Simulation summary

| compound | symmetry | system | method | result | experiment |
|---|---|---|---|---|---|
| In2Sb3O10 | P-421m | - | DFT-PBEsol | computed band gap 0.00 eV | - |
| AgAlGeSe$_4$ | I-4 | - | DFT-r2SCAN | bulk modulus 36 GPa | - |
| 1T-TaSe$_2$ | - | - | r²SCAN, from the optical spectrum | plasma energy of the free electrons 4.51 eV | TaSe2 (P63/mmc): plasma energy 0.746 eV (along c, from the spectral weight below 2,000 cm⁻¹, by infrared reflectivity, on a single crystal) |
| NaPrSnSe$_3$ | Imm2 | (103) surface plane | r²SCAN+rVV10 | surface energy 0.45 J/m² | - |
| KTl$_5$O$_3$ | P2/m | - | DFT-r2SCAN | density 8.50 g/cm³; cohesive energy 3.00 eV/atom | - |
| SO$_2$ | Aea2 | - | DFT-HSE06 | computed band gap 4.10 eV | - |
| K$_2$Na$_2$BeP$_2$ | R-3m | - | DFT-HSE06 | computed least direct gap 2.01 eV | - |
| Ca$_3$Ga$_4$C$_6$ | P6/mmm | - | DFT-r2SCAN | bulk modulus 93 GPa | - |
| AlAs | P4$_2$/mnm | - | DFT-r2SCAN | electronic permittivity by r2SCAN 7.88 | AlAs (sphalerite, F-43m): electronic permittivity 8.16 (extrapolated to high frequency) |
| CaNpO$_4$ | Cmmm | temperature: 300 | r²SCAN+U | share of the heat-carrying phonons' scattering that is by four-phonon collisions at 300 K by the Boltzmann equation in r2SCAN+U 9.0 %; free path beyond which half of the heat is carried at 300 K by the Boltzmann equation in r2SCAN+U 24.3 nm | - |
| BaHgS$_2$ | I4/mcm | - | DFT-PBEsol | net moment 0.00 μB per atom | - |
| Fe$_3$Rh | I4/mmm | (213) surface plane | DFT-r2SCAN | surface energy 2.48 J/m² | - |